r²SCAN+SOC gives the (100) face of RuPb2 (P4_2/mnm) (10.1 Å thick) (remark: doubtful: it includes the strain energy of another functional's geometry) a surface formation energy of 1.03 J/m2.
r²SCAN+rVV10 gives RuTe2 (Pa-3) an electronic DOS in a window of about ±0.4 eV centered on the Fermi energy of 0.418 states/eV per atom.
PBE predicts that Cu4Mn2SiGeS8 (Pm) has a cell volume per atom of 19.0 Å³ per atom.
PET-OMat-S (machine-learned potential) gives the (001) surface of rock-salt InN (Fm-3m) (4.7 Å film) a surface formation energy of 0.66 J/m2.
LDA predicts that the (11-20) surface of Si2CGe (P3m1) (8.7 Å film) has an electronic DOS in a window of about ±0.2 eV centered on the Fermi energy of 0.180 states/eV per atom.
HSE06 predicts that a sheet of HfVS4 (C2/m) (2 layers) has a total magnetic moment per atom of 0.17 μ_B/atom.
LDA gives W2SiGe (Pmm2) an electronic DOS in a window of about ±0.4 eV centered on the Fermi energy of 0.366 states/eV per atom.
PBE+D3(BJ) gives arsenic at the selenium position (As_Se) (site 1 of 4) in a sheet of Sn2GeS2Se4 (As doping level: 12.5%) (remark: doubtful) a net magnetic moment of the simulation cell (spin only) of 0.000 μ_B and a maximum local spin moment of 0.000 μ_B.
PBE predicts that cadmium at the gallium position (Cd_Ga) (next to 1 As and 3 P) in Ga3PAsSb (P3m1) (site fraction 1/12) has a cell length a of 4.115 Å, a c lattice constant of 10.24 Å, an average distance from the impurity site to the 4 nearest atoms of 2.591 Å and a relative change in volume per atom of 0.926 %.
LDA predicts that MoP (P-6m2) has a cell volume per atom of 14.0 Å³ per atom. In experiments on it, the volume is 14.35 Å³/atom (diffraction).
PBEsol gives copper at the mercury position (Cu_Hg) in Cd2HgS3 (I-4m2) (site fraction 1/5) (remark: doubtful: the moment doesn't fit the electron count, so bands are partly filled on this k-mesh) a net magnetic moment of the simulation cell (spin only) of 0.718 μ_B and a maximum local spin moment of 0.202 μ_B.
r²SCAN+D3(BJ)-ATM predicts that hafnium at the scandium position (Hf_Sc) in ScCuSi (P31m) (site fraction 1/9) has an electronic DOS in a window of about ±0.4 eV centered on the Fermi energy of 0.216 states/eV per atom.
PBEsol predicts that a neutral missing hydrogen atom (v_H) in HAlSe2 (Pnma) (32 atoms/cell) has an average outward movement of the atoms coordinating the defect site of 0.017 Å and a maximum atomic displacement in the host lattice of 0.240 Å.
PBE+D3(BJ) gives SnPb3I8 (P-3m1) a B0 of 14 GPa.
revTPSS gives a substitutional phosphorus atom (P_C) in a sheet of C (P doping level: 12.5%) an electron affinity (EA) of 4.38 eV.
PBE predicts that a neutral titanium antisite on the hafnium site (Ti_Hf) in HfTiCO (R3m) (pure-element reservoirs, 28-atom supercell) (remark: doubtful: it includes the strain energy of another functional's geometry) has a formation energy E_f of 0.08 eV.